{"compound": "fcc Ir", "method": "DFT (PBE)", "cell volume per atom [Å^3/atom]": 14.5, "experiment": "volume 14.15 Å³/atom (diffraction)"}
{"compound": "LiAgAsCl", "space_group": "Pmmn", "method": "DFT (PBEsol)", "cell volume per atom [Å^3/atom]": 19.7}
{"compound": "Cl12Cs4HfTi", "space_group": "R-3m, No. 166", "method": "DFT (PBEsol)", "cell volume per atom [Å^3/atom]": 30.0}
{"compound": "SiSn7", "space_group": "P3m1, No. 156", "system": "under biaxial strain of -0.75% in the (10-10) plane", "method": "r2SCAN meta-GGA", "cell volume per atom [Å^3/atom]": 32.9}
{"compound": "fcc Cu", "method": "DFT (PBE)", "cell volume per atom [Å^3/atom]": 12.1, "experiment": "volume 11.81 Å³/atom (diffraction)"}
{"compound": "NbP2Ta", "space_group": "P-6, No. 174", "method": "r2SCAN meta-GGA", "cell volume per atom [Å^3/atom]": 18.1}
{"compound": "Fe2MnNi9", "space_group": "P-3m1, No. 164", "system": "+1.5% uniaxial strain parallel to [1-100]", "method": "SevenNet-0 (machine-learned potential)", "cell volume per atom [Å^3/atom]": 11.2}
{"compound": "S3Se2Zn5", "space_group": "R3m, No. 160", "method": "PBEsol+D3", "cell volume per atom [Å^3/atom]": 20.3}